First-principles data

Task: estimate the PBEsol result for cubic NiVSi in F4̄3m ([001]–[110] shear strain: +3.38%).
Answer: average DOS within approximately ±0.2 eV of the Fermi level 1.319 states/eV per atom, avg. Fermi velocity v_F 1.447 10⁵ m/s, spin polarization P close to the Fermi level 77.54 %, highest spin magnetic moment among all atomic sites 0.743 μ_B, strain energy 4.352 meV atom⁻¹ and shear component of the stress tensor 3.114 GPa

Q: What does LDA+U give for monoclinic Mn₂P₂S₃Se₃ in Cm (-1% (001) biaxial strain)?
A: The highest spin magnetic moment among all atomic sites is 4.283 μ_B.
When unstrained MnPS1.5Se1.5 (alloy, layered rhombohedral, MnPSe3 type, R-3) is measured, the ordered moment is 4.37 μB (for Mn, 15 K, neutron magnetic PDF).